Calculated properties

| Crystal | Space group | System | Method | Result | experiment |
|---|---|---|---|---|---|
| YCo4Al | #187 | - | r2SCAN | density of states within about 0.4 eV of the Fermi level 0.765 states/eV per atom; spin polarisation near the Fermi level -49.24 %; largest spin moment on one atom 1.807 μB | YCo4Al (alloy, P6/mmm): ordered moment = 1 μB (for Co, 2 K, powder neutron diffraction) |
| Mn6Cu5AuGa6 | P-62m | far pair | HSEsol | density of states within about 0.4 eV of the Fermi level 0.330 states/eV per atom; spin polarisation near the Fermi level -52.46 %; net spin moment of the cell 45.77 μB; largest spin moment on one atom 4.002 μB | - |
| FeCo2PdNi4 | P-4m2 | - | r2SCAN | density of states within about 0.4 eV of the Fermi level 0.776 states/eV per atom; spin polarisation near the Fermi level -64.85 %; largest spin moment on one atom 3.050 μB | - |
| Nb13Au3 | #47 | neutral carbon interstitial defect (C_i), 32 atoms per supercell | HSE06 | density of states within about 0.4 eV of the Fermi level 0.765 states/eV per atom | - |
| dinickel germanide | #194 | iron at the nickel position (Fe_Ni) (11-fold site), 1 out of 24 | optB86b-vdW+SOC | density of states within about 0.4 eV of the Fermi level 0.586 states/eV per atom; net spin moment of the cell 1.692 μB; largest spin moment on one atom 1.325 μB; largest orbital moment on one atom, in size 0.021 μB | - |
| La5Ru2Sn | #69 | neutral ruthenium-on-lanthanum antisite defect (Ru_La) (site 3 of 3), 32 atoms per supercell | HSE06 | density of states within about 0.4 eV of the Fermi level 0.645 states/eV per atom | - |
| Zr3Ti3Ge2P | P-62m | Nb substituting for Ti, 1 in 9 | HSE06 | density of states within about 0.4 eV of the Fermi level 0.288 states/eV per atom | - |
| body-centered cubic gold | - | - | r2SCAN+SOC | density of states within about 0.4 eV of the Fermi level 0.278 states/eV per atom | - |
| cubic Laves phase YbFe2 | - | - | r2SCAN | density of states within about 0.4 eV of the Fermi level 2.382 states/eV per atom; spin polarisation near the Fermi level -82.65 %; largest spin moment on one atom 2.618 μB | - |
| CaRh6As4 | P-6m2 | Bi substituting for As (9-fold site), 1 in 12 | r2SCAN+SOC | density of states within about 0.4 eV of the Fermi level 0.469 states/eV per atom | - |
| In3N2P | #36 | magnesium at the indium position (Mg_In) (site 3 of 3), 1 out of 12 | OFR2 | density of states within about 0.4 eV of the Fermi level 0.110 states/eV per atom | - |
| Hf3ZrRh2 | #99 | tungsten at the zirconium position (W_Zr), 1 out of 4 | rMS-RPBEl | density of states within about 0.4 eV of the Fermi level 0.701 states/eV per atom | - |
| YCu2O4 | #15 | arsenic at the oxygen position (As_O), 1 out of 16 | PBEsol | density of states within about 0.4 eV of the Fermi level 0.323 states/eV per atom; spin polarisation near the Fermi level 8.28 %; net spin moment of the cell 2.623 μB; largest spin moment on one atom 0.446 μB | - |
| La2RuFeSi4 | #38 | neutral ruthenium monovacancy (V_Ru), 32 atoms per supercell | OFR2 | density of states within about 0.4 eV of the Fermi level 0.564 states/eV per atom | - |
| La3GaC | C2/m | - | r2SCAN | density of states within about 0.4 eV of the Fermi level 0.769 states/eV per atom | - |
| Ta2Nb2V3C7 | R-3m | Si substituting for C (next to 6 V), 4.76% Si | HSE03 | density of states within about 0.4 eV of the Fermi level 0.386 states/eV per atom | - |
| Zr6PdIn | #200 | cadmium at the indium position (Cd_In), 1 out of 4 | r2SCAN | density of states within about 0.4 eV of the Fermi level 1.041 states/eV per atom | - |
| Lu5Si3O | Fmmm | neutral O vacancy, 36-atom cell | PBEsol | density of states within about 0.4 eV of the Fermi level 0.677 states/eV per atom | - |
| HfTaSe4 | #2 | - | rev-vdW-DF2 | density of states within about 0.4 eV of the Fermi level 0.389 states/eV per atom | - |
| CrZn6 | #139 | - | r2SCAN | density of states within about 0.4 eV of the Fermi level 0.340 states/eV per atom; largest spin moment on one atom 2.957 μB | - |
| V2Cr3 | #139 | tin at the vanadium position (Sn_V), 1 out of 10 | HSE06 | density of states within about 0.4 eV of the Fermi level 0.601 states/eV per atom | - |
| La2Pd4Ga3Si | #21 | mercury at the gallium position (Hg_Ga) (4-fold site), 1 out of 9 | HSE06 | density of states within about 0.4 eV of the Fermi level 0.447 states/eV per atom | - |
| La4NiGa3 | #25 | neutral lanthanum-on-nickel antisite defect (La_Ni), 32 atoms per supercell | HSE06 | density of states within about 0.4 eV of the Fermi level 0.681 states/eV per atom | - |
| MoSi2-type Ti2Pd | - | arsenic at the palladium position (As_Pd), 1 out of 9 | r2SCAN+D3(BJ)-ATM | density of states within about 0.4 eV of the Fermi level 0.731 states/eV per atom | - |